Computed values

Formula & Symmetry & Case & Functional & Volume [Å³/atom] & experiment \\
\hline
trigonal Se & - & P = 6 GPa & RPBE+D3 & 22 & Se (P3121) at ambient pressure: volume 27.26 Å³/atom (diffraction) \\
ZnMnSeTe & R-3m & spins alternating (0001) planes & DFT (LDA) & 19 & - \\